Experiment gives CdS (P63mc) at ambient pressure a thermal conductivity of 16 W/(m K) (300 K). Calculations on zinc-blende CdS (F-43m) (at 0.5 GPa) with PET-MAD-S 1.6 (machine-learned potential) yield a mean phonon thermal conductivity κph at a temperature of 300 K of 14.21 W/mK and an isotopically pure lattice thermal conductivity κ_pure at 300 K, averaged over x, y and z of 14.96 W/mK.
Measurements on ScCu2In (Fm-3m) find a = 6.362 Å (diffraction). Calculations on L21 ScCu2In with PBEsol yield a crystallographic density Dx of 7.615 g/cm^3, a mean NN distance of 2.729 Å, an a of 6.301 Å and a mean distance d_avg of the 8 nearest atoms from the Sc site of 2.729 Å.
Experimentally, unstrained ZnO (P63mc) has a shear modulus of 45.5 GPa (298 K, isotropic average from single-crystal elastic constants), a Young's modulus of 123 GPa (298 K, isotropic average from single-crystal elastic constants), a C11 of 209 GPa (single crystal), a C12 of 121.1 GPa (single crystal, 300 K) and a C13 of 105.1 GPa (single crystal, 300 K). Calculations on wurtzite ZnO (P63mc) (-1.5% biaxial strain in the (0001) plane) with PBEsol yield a GH of 38.11 GPa, a Young's modulus (Voigt–Reuss–Hill average) of 105.7 GPa, a C11 of 204.8 GPa, a C12 of 132.3 GPa and a C13 of 121.4 GPa.
With mBJ, we obtain for α-quartz SiO2 (+2% biaxial strain in the (0001) plane, other dimensions held) (remark: doubtful) an orientationally averaged effective hole mass (harmonic average) of 4.308 m_e.
With r2SCAN, we obtain for PdAuSnSb (P3m1, no. 156) an average DOS within approximately ±0.2 eV of the Fermi level of 0.378 states/eV per atom and a mean magnitude of the group velocity on the Fermi surface of 8.980 10⁵ m/s.
Calculations on NbRh (P63/mmc) with PBEsol yield a ρ0λ within the basal plane of 8.837 10⁻¹⁶ Ω m² and a ρ0λ along c of 7.823 10⁻¹⁶ Ω m².
Experimentally, Pd (Fm-3m) has a plasma energy of 5.67 eV (from infrared Drude fit, optical). With PBEsol, we obtain for Pd (Fm-3m) an average DOS within approximately ±0.2 eV of the Fermi level of 2.120 states/eV per atom, a mean magnitude of the group velocity on the Fermi surface of 2.958 10⁵ m/s, a Drude ħω_p (rms average over x, y and z) of 7.461 eV and an orientation-averaged ρλ product of 4.068 10⁻¹⁶ Ω m².
With PBEsol, we obtain for CaPd2Si2 (I4/mmm) (on the lattice of CaNi2Si2) a calculated bandgap energy of 0.00 eV.
With r2SCAN, we obtain for RuAu (P-6m2, no. 187) an orientation-averaged ρλ product of 5.524 10⁻¹⁶ Ω m², a ρ0λ within the basal plane of 6.239 10⁻¹⁶ Ω m², a ρ0λ along c of 4.494 10⁻¹⁶ Ω m², a Poisson's ratio (Voigt–Reuss–Hill average) of 0.386, a longitudinal sound speed in the polycrystalline material of 4.369 km/s and an isotropic aggregate VS of 1.885 km/s.
With LAK, we obtain for wurtzite AlN (P63mc) an orientationally averaged effective hole mass (harmonic average) of 0.706 m_e.
With HSE06@PBE, we obtain for Ca3NSb (Pm-3m, no. 221) (on the lattice of Ca3NBi) a calculated lowest direct band-gap energy E_dir of 1.355 eV.
With PBEsol, we obtain for NiCl (Fm-3m, no. 225) an average DOS within approximately ±0.2 eV of the Fermi level of 0.797 states/eV per atom, a mean magnitude of the group velocity on the Fermi surface of 3.242 10⁵ m/s, a spin polarisation in the vicinity of the Fermi level of -71.02 % and a maximum local spin moment of 0.863 μ_B.